Simulation summary

crystal & space group & system & method & remark & result & experiment \\
\hline
TiZrBe4 & Immm & +1% biaxial strain in the (001) plane, other dimensions held & SOGGA & - & calculated energy band gap 0.00 eV & - \\
HfW2N & P4/nmm & - & HSE06 & - & lowest ω_opt(Γ) (< 0 if imaginary) 83.21 cm⁻¹ & - \\
AlGa2PSb2 & P3m1 & +0.75% uniaxial strain along [1-100] & PET-OMat-S (machine-learned potential) & - & volume 27.1 A^3/atom & - \\
GaZr5 & P4/mmm & - & MS-PBEl & - & near-Fermi-level density of states (DOS, window half-width ≈ 0.2 eV) 1.134 states/eV per atom & - \\
Rh2YGeAs & I4mm & - & MACE-MPA-0 (machine-learned potential) & - & c44 29.39 GPa; Voigt-Reuss-Hill Poisson ratio ν_VRH 0.346; speed of sound (longitudinal, polycrystalline) 4.678 km/s; isotropic aggregate VS 2.268 km/s; Debye characteristic temperature from elastic data 290.9 K & - \\
Sb2Se2Te & R-3m & at 6 GPa & rev-vdW-DF2 & - & lowest ω_opt(Γ) (< 0 if imaginary) 68.35 cm⁻¹ & - \\
CdLuAsS & R3m & - & AM05 & - & lowest ω_opt(Γ) (< 0 if imaginary) 31.46 cm⁻¹ & - \\
ZrS3 & P2_1/m & -1.5% uniaxial strain along [010] & r2SCAN+D3(BJ) & - & lattice parameter a 5.150 Å; lattice parameter b 3.579 Å; unit cell dimension c 9.033 Å; theoretical density 3.767 g/cm3; mean nearest-neighbour distance 2.332 Å; shortest Zr–neighbor distance in the first coordination shell 2.596 Å & ZrS3 (P21/m): a = 5.134, b = 3.636, c = 9.003 Å (powder XRD, on the paper's own axes); unstrained ZrS3 (P21/m): density = 3.82 g/cm³ \\
Nb2CoIr & P4/mmm & - & HSE06 & - & calculated energy band gap 0.00 eV & - \\
Cd4As5P3 & P2 & - & r2SCAN & - & theoretical density 5.229 g/cm3; mean nearest-neighbour distance 2.435 Å; lattice parameter a 4.623 Å; lattice parameter b 8.144 Å; unit cell dimension c 7.735 Å; interaxial angle β in the conventional cell 90.29 ° & - \\
Mg2Si2PSb3 & C2 & - & PBEsol & - & calculated energy band gap 0.72 eV & - \\
Ti2As3S & P4mm & - & PBEsol & without LO-TO splitting & ω_max(Γ) 320 cm⁻¹ & - \\
TaS2 & R-3m & -2.4% biaxial strain in the (0001) plane & r2SCAN+D3(BJ) & - & lattice parameter a 3.281 Å; unit cell dimension c 18.30 Å; theoretical density 7.156 g/cm3; mean nearest-neighbour distance 2.450 Å; shortest S–neighbor distance in the first coordination shell 2.450 Å; distance from sulfur to the furthest atom in its first coordination sphere 2.450 Å & unstrained TaS2 (trigonal): density = 7.1 g/cm³ (powder, pyknometric) \\
Cd2HgMgSSe3 & Pm & - & r2SCAN & - & mean nearest-neighbour (NN) distance of cadmium for a coordination number of 4 2.635 Å; mean nearest-neighbour (NN) distance of mercury for a coordination number of 4 2.642 Å & - \\
Pt5Rh & C2/m & - & r2SCAN+SOC & - & heat of formation 0.00 eV per atom & - \\
Sr2GeO4 & P21/m & - & AM05 & doubtful: it includes the strain energy of another functional's geometry & ΔE (vs. P21/c phase) 58.58 meV per atom & - \\
InCu & P6_3/mmc & -1.5% uniaxial strain along [1-100] & r2SCAN & doubtful: the k-mesh, or the interpolation on it, may be too coarse; without LO-TO splitting & ω_max(Γ) 236 cm⁻¹ & - \\
BiZrSc & I4/mmm & - & WC & - & near-Fermi-level density of states (DOS, window half-width ≈ 0.2 eV) 1.028 states/eV per atom & - \\
V2CoS6 & C2/m & on the lattice of MnV2S6 & HSE06+D3(BJ) & - & net magnetization 0.17 μB per atom & - \\
Be2FrBO3F2 & R32 & -1% biaxial strain in the (0001) plane & r2SCAN & - & strain perpendicular to the (0001) plane 1.173 % & - \\
Pt2Hf & I4/mmm & - & HISS & - & near-Fermi-level density of states (DOS, window half-width ≈ 0.2 eV) 0.383 states/eV per atom; Fermi velocity averaged over the Fermi surface 5.403 10⁵ m/s & - \\
In3S2 & C2/m & - & HISS & - & volume 24.6 A^3/atom & - \\
HgAl4Sb4S & R3m & - & PET-OMat-S (machine-learned potential) & - & c44 22.11 GPa; Voigt-Reuss-Hill Poisson ratio ν_VRH 0.278; speed of sound (longitudinal, polycrystalline) 4.162 km/s; isotropic aggregate VS 2.309 km/s; Debye characteristic temperature from elastic data 247.5 K & - \\
Ga2ScLa & Fm-3m & - & r2SCAN & - & theoretical density 5.883 g/cm3; mean nearest-neighbour distance 3.095 Å; lattice parameter a 7.147 Å; ⟨d⟩ from the Ga site to its 8 NNs 3.095 Å & - \\
GaPtSc & P-62m & - & r2SCAN & - & lattice parameter a 7.210 Å; unit cell dimension c 3.448 Å; theoretical density 9.940 g/cm3; mean nearest-neighbour distance 2.680 Å & - \\
orthorhombic SnTi3 & - & - & PBEsol & - & volume 17.4 A^3/atom & - \\
SrBr2 & Pnma & - & HSE06 & - & volume 35.7 A^3/atom & volume = 37.65 Å³/atom (diffraction) \\
BaSiF6 & Fm-3m & - & HSE06 & - & calculated energy band gap 9.07 eV & - \\
Li2NaO3 & R32 & - & PBEsol & - & total (electronic + ionic) dielectric constant 24.8 & - \\
BeNaAs & P4/nmm & - & PET-OMat-S+D3(BJ) (machine-learned potential) & - & compression modulus 51 GPa & - \\
SnSi6C7 & I-4m2 & - & GFN1-xTB (tight binding) & without LO-TO splitting & ω_max(Γ) 794 cm⁻¹ & - \\
Cd2Zn3O5 & Cm & +1.2% uniaxial strain along [100] & HSE06 & - & calculated Eg (direct) 1.626 eV; energy relative to the unstrained structure 0.821 meV per atom; tension-positive uniaxial stress 1.640 GPa & Cd0.4Zn0.6O (alloy, wurtzite, P63mc): optical gap = 2.95 eV (direct, electrodeposited polycrystalline film, optical transmission) \\